First-principles data

We ran GGA-PBE on monoclinic ordered Sc1.5Al1.5YN4 (Cm) and found that its calculated VBM–CBM gap is 0.94 eV.
We ran r²SCAN+rVV10 on trigonal GeSSe (P3m1) and found that its lowest optical-branch frequency at the BZ center (negative for an imaginary mode) is 150.5 cm^-1.
When cubic Fe2Th (Fd-3m) (at 6 GPa) is calculated with GGA-PBEsol, the DOS within ~0.2 eV of E_F is 1.406 states/eV per atom, the spin polarisation near the Fermi level is -49.58 % and the highest spin magnetic moment among all atomic sites is 1.475 μB.
Experimentally, unstrained CuTi (P4/nmm) has a volume of 14.22 Å³/atom (diffraction). When gamma-CuTi (P4/nmm) (ε_[001] = -2%, uniaxial) is calculated with PET-OMAD-S (machine-learned potential), the cell volume per atom is 13.7 Å³/atom.